Calculated properties

hexagonal Be$_3$N$_2$ / MACE-MPA-0 (machine-learned potential) / average volume per atom: 6.7 Å³ per atom [measured: Be3N2 (Ia-3): volume = 6.75 Å³/atom (diffraction)]
KGaSi (No. 194) / GW (G0W0@HSE06) / computed electronic band gap: 0.94 eV
TaNbW$_2$ (No. 225) / DFT (PBEsol) / computed electronic band gap: 0.00 eV
NbWRuC$_3$ (No. 38) / HSE06 hybrid DFT / computed electronic band gap: 0.00 eV
B$_2$AsP (No. 8) / r2SCAN meta-GGA / mean nearest-neighbour (NN) distance of phosphorus for a coordination number of 4: 1.984 Å / mean nearest-neighbour (NN) distance of arsenic for a coordination number of 4: 2.051 Å
Rb$_2$MoCl$_4$Br$_2$ (No. 139) / HSE06 hybrid DFT / formation energy from the elements: -1.50 eV per atom
Au$_6$BSn$_2$ (No. 225), cell parameters taken from Ni$_6$BSn$_2$ / GAM (remark: doubtful) / density of states within about 0.2 eV of the Fermi energy: 0.347 states/eV per atom
ScAl4P5 (I-4) / DFT (PBEsol) / ε(0): 11.5
PdGe$_2$TeS$_4$Se (No. 1) / rVV10 / shear modulus (VRH average): 19.83 GPa / E$_{VRH}$: 50.76 GPa / ν (Hill average): 0.280
AgSn$_2$ (No. 194) / MACE-MPA-0 (machine-learned potential) / average volume per atom: 24.8 Å³ per atom
Ag$_2$InGa (No. 123) / SevenNet-l3i5 (machine-learned potential) (remark: without LO-TO splitting) / highest Γ-point phonon frequency: 113 cm^-1
In2AlN3 (P-3m1) / HSE06 hybrid DFT / computed electronic band gap: 2.23 eV